Calculated properties

Formula & Space group & System & Method & Mean atomic volume [Å³ per atom] & experimental value \\
\hline
titanium monosulfide & P-6m2, No. 187 & - & r2SCAN meta-GGA & 14.9 & TiS (R-3m): volume = 14.86 Å³/atom (diffraction) \\
SnGa4S7 & Pc, No. 7 & +2% biaxial strain in the (001) plane & r2SCAN meta-GGA & 24.2 & unstrained SnGa4S7 (Pc): volume = 22.91 Å³/atom (293 K, diffraction) \\
In2BAl5N8 & Cm & - & PET-OMAD-S (machine-learned potential) & 11.0 & - \\
Ag9Cu & C2/m, No. 12 & -1% uniaxial strain along [001] & EAM (force field) & 16.5 & - \\
UCoGa5 & P4/mmm & +0.5% biaxial strain in the (001) plane & TM & 16.5 & unstrained UCoGa5 (P4/mmm): volume = 17.21 Å³/atom (diffraction) \\
MgHg3TeSe3 & Cm, No. 8 & - & PET-OMAD-S (machine-learned potential) & 29.6 & - \\
Mg3Pd4Hg2 & P-3m1, No. 164 & - & HSEsol & 16.5 & - \\
lanthanum arsenate & I41/amd, No. 141 & -3% biaxial strain in the (001) plane & DFT (PBEsol) & 14.4 & - \\